Q: What does rSCAN give for cubic NaHg (Pm3̄m, no. 221) (remark: doubtful: it includes the strain energy of another functional's geometry)?
A: The E_f is -0.27 eV/atom.
Experimentally, NaHg (Cmcm) has a formation enthalpy of -11 kcal/mol.

Task: estimate the r²SCAN result for triclinic Ag₅Sn₂ (P1̄, no. 2).
Answer: density of states within about 0.2 eV of the Fermi energy 0.308 states/eV per atom

Task: estimate the PET-MAD-S 1.6 (machine-learned potential) result for tetragonal Bi₂GeTe₄ (I4̄m2, no. 119).
Answer: cell volume per atom 33.7 Å³/atom
Experimentally, Bi2GeTe4 (R-3m) has a volume of 29.61 Å³/atom (diffraction).

Q: What does GGA-PBEsol give for trigonal Cs₂AgCoCl₆ (P3̄m1, no. 164) (keeping the Rb₂AgCoCl₆ lattice)?
A: The mean nearest-neighbour (NN) spacing is 2.529 Å and the average distance from the Cs site to its 9 nearest neighbors is 3.468 Å.

Task: estimate the GGA-PBEsol result for orthorhombic Ga₂AlN₃ (C222, no. 21).
Answer: ΔE relative to the C2221 configuration 0.514 meV per atom

Task: estimate the MACE-MPA-0 (machine-learned potential) result for Ca2MgO3 (Immm).
Answer: VRH shear modulus G 77.36 GPa, Young's modulus E in the Hill approximation 188.3 GPa, Poisson's ratio ν_H in the Hill approximation 0.217, aggregate compressional wave velocity V_P 8.027 km/s, polycrystalline shear wave velocity 4.827 km/s and Debye temperature Θ_D from the average sound velocity 681.1 K

Q: What does AM05 give for orthorhombic ZrPdAl (Imma, no. 74)?
A: The cell volume per atom is 16.7 Å³/atom.

Task: estimate the PET-OMAD-S (machine-learned potential) result for trigonal CsGeBiI₆ (P312, no. 149).
Answer: E_f -0.81 eV/atom

Q: What does rev-vdW-DF2 give for triclinic SnAu₂H₈ (P1̄, no. 2) (ε_[100] = +1.6%, uniaxial)?
A: The ΔE vs. the undeformed cell is 0.112 meV per atom and the uniaxial tensile stress (negative in compression) is 0.458 GPa.

Task: estimate the TM result for monoclinic AlSbSe (Cm, no. 8).
Answer: m_e* 0.57 mₑ

Q: What does r²SCAN give for Ge2HgS2Te (P-3m1) (at 3 GPa)?
A: The cell volume per atom is 21.4 Å³/atom.

Task: estimate the r²SCAN result for tetragonal MgY₃Sn₂ (P4/mmm, no. 123) (remark: doubtful: the cell is unstable against strain in DFT).
Answer: C11 22.57 GPa, C12 91.62 GPa, C13 53.07 GPa, C33 68.91 GPa and C44 -13.66 GPa

Task: estimate the GGA-PBEsol result for orthorhombic HfZr₂GeS₈ (C222, no. 21).
Answer: cell volume per atom 23.4 Å³/atom

Q: What does r2SCAN+SOC give for orthorhombic La₂BiTe (Pmmn, no. 59)?
A: The density of states within about 0.4 eV of the Fermi energy is 0.524 states/eV per atom and the ΔE relative to the I41/amd configuration is 3.637 meV per atom.

Task: estimate the DFT-LDA result for orthorhombic SnSeTe (I2₁2₁2₁, no. 24).
Answer: theoretical bandgap energy 0.98 eV

Task: estimate the DFT-LDA result for orthorhombic RuSb₄ (C222₁, no. 20) (remark: without LO-TO splitting).
Answer: highest optical phonon frequency at Γ 236 cm⁻¹